A two-dimensional (2D) nanosheet of BNO2 (+1% uniaxial strain in its plane, at right angles to a shortest lattice vector) was studied in PBE0@PBE (remark: doubtful), where its E_vac − E_CBM equals 5.82 eV. CoFe3Mn2 (space group P3m1) was studied in PBEsol, where its mass per unit volume equals 9.334 g/cm^3, its average nearest-neighbor distance equals 2.374 Å, its a equals 2.435 Å, its c-axis length equals 11.65 Å and its mean distance d_avg of the 12 nearest atoms from the Mn site equals 2.426 Å. Within r²SCAN, AlGa (space group C2/m) (+2% biaxial strain in the (001) plane) is found to have an avg. Fermi velocity vF of 13.60 10⁵ m/s, a strain energy of 5.527 meV/atom and an average of the two in-plane principal stresses (tension taken as positive) of 2.352 GPa. Within r²SCAN, CaCo2O7Sb2 (space group C2) is found to have a largest atomic spin magnetic moment of 2.850 Bohr magnetons. Ge7Sn (space group R3) was studied in r²SCAN (remark: doubtful: it includes the strain energy of another functional's geometry), where its E_form equals 0.18 eV per atom. GePtTa (space group P4/nmm) (at 6 GPa) was studied in r²SCAN, where its D(E) averaged from about 0.2 eV below to about 0.2 eV above EF equals 0.631 states/eV per atom. B5InN4P2 (space group Cm) was studied in PBE+D3(BJ), where its mass per unit volume equals 3.348 g/cm^3, its average nearest-neighbor distance equals 1.584 Å, its a equals 13.88 Å, its b equals 2.837 Å, its c-axis length equals 8.285 Å and its angle β between the conventional lattice vectors a and c equals 119.3 degrees. Within PBEsol, sulvanite-type Cu3Te4V (remark: without LO-TO splitting) is found to have an ω_max(Γ) of 288 cm⁻¹. tetra-auricupride (AuCu) was studied in LDA, where its volume equals 13.8 Å^3/atom. When it is measured, the volume is 14.39 Å³/atom (diffraction). Within SevenNet-0+D3(BJ) (machine-learned potential), MnHgSe2 (space group Cm) (+3% uniaxial strain along [001]) is found to have a strain energy of 2.081 meV/atom and a σ_uniaxial (tensile > 0) of 0.866 GPa. Within r²SCAN, Co2GeZn (space group Fm-3m) is found to have a net spin moment of 0.22 μ_B/atom. Within HSE06@PBE, O5SiW (space group Pm) is found to have a computed smallest direct gap of 4.517 eV.